[DD-RSH-CAM] tialite (Al₂TiO₅), point defect Zr_Ti, substituted fraction x = 1/6: calculated max. energy gap near E_F = 6.743 eV, calculated E_LUMO − E_HOMO = 6.743 eV
[r2SCAN0] Al₈PAs₅Sb₂ (Pm): calculated max. energy gap near E_F = 2.394 eV, calculated E_LUMO − E_HOMO = 2.394 eV
[HISS] NaLiH₂S₂ (C2), point defect Na_Li⁰, periodic cell with 24 atoms: calculated max. energy gap near E_F = 4.995 eV, calculated E_LUMO − E_HOMO = 4.995 eV
[r2SCANh] inverse spinel Mg2TiO4 (Imma), neutral Mg-on-Ti antisite, 28-atom cell: calculated max. energy gap near E_F = 2.945 eV, calculated E_LUMO − E_HOMO = 0.000 eV, net μ_spin per cell = 2 Bohr magnetons, largest local spin magnetic moment μ_spin = 0.338 Bohr magnetons
[HISS] ordered HfS₁.₄Se₀.₆, isolated sheet: calculated max. energy gap near E_F = 2.121 eV, calculated E_LUMO − E_HOMO = 2.121 eV
[GGA-PBEsol] ordered Sb₂S₀.₅Te₂.₅, point defect P_Te (site 3 of 3) in a sheet, substituted fraction x = 1/10: calculated max. energy gap near E_F = 0.390 eV, calculated E_LUMO − E_HOMO = 0.000 eV
[GGA-PBEsol] Ga₅Al₃P₆As₂ (Cm): calculated max. energy gap near E_F = 1.389 eV, calculated E_LUMO − E_HOMO = 1.389 eV
[LDA] ordered AlP₀.₅As₀.₅ (C2): calculated max. energy gap near E_F = 1.283 eV, calculated E_LUMO − E_HOMO = 1.283 eV
[DD-r2SCANH] Na2CrF4 (P21/c), Br substituting for F (3-fold site), 1 in 16: calculated max. energy gap near E_F = 5.998 eV, calculated E_LUMO − E_HOMO = 5.998 eV, net μ_spin per cell = 16 Bohr magnetons, largest local spin magnetic moment μ_spin = 3.378 Bohr magnetons
[optB86b-vdW] RbLiPdF6 (P312), neutral H interstitial, 27-atom cell: calculated max. energy gap near E_F = 0.782 eV, calculated E_LUMO − E_HOMO = 0.782 eV
[LAK] CaMg₂MnSe₄ (Fmmm): calculated max. energy gap near E_F = 1.863 eV, calculated E_LUMO − E_HOMO = 1.863 eV
[DD-r2SCANH] Sr₃V₂O₈ (R-3m), point defect Pb_Sr (10-fold site), substituted fraction x = 1/6: calculated max. energy gap near E_F = 6.337 eV, calculated E_LUMO − E_HOMO = 6.337 eV [measured: undoped Sr3V2O8 (R-3m): optical gap 3.75 eV (powder, diffuse reflectance edge)]
[MN15] Na₂Al₂SSe₃ (C2), point defect Oᵢ⁰, periodic cell with 48 atoms: calculated max. energy gap near E_F = 5.156 eV, calculated E_LUMO − E_HOMO = 5.156 eV
[HSE] ordered Cd₀.₂Zn₀.₈S (Cm), point defect V_S⁰ (site 2 of 5), periodic cell with 30 atoms: calculated max. energy gap near E_F = 2.671 eV, calculated E_LUMO − E_HOMO = 2.671 eV [measured: Cd0.2Zn0.8S (alloy, F-43m): band gap 3.25 eV (film, 190 nm, optical absorption)]
[LDA] GeCu₂O₄ (C2/c), point defect F_O, substituted fraction x = 1/16 (remark: doubtful): calculated max. energy gap near E_F = 0.562 eV
[HSE06+D3(BJ)] HfSn3S2Se6 (P2/m), P substituting for S, 1 in 4: calculated max. energy gap near E_F = 0.220 eV, calculated E_LUMO − E_HOMO = 0.220 eV, net μ_spin per cell = 1 Bohr magnetons, largest local spin magnetic moment μ_spin = 0.468 Bohr magnetons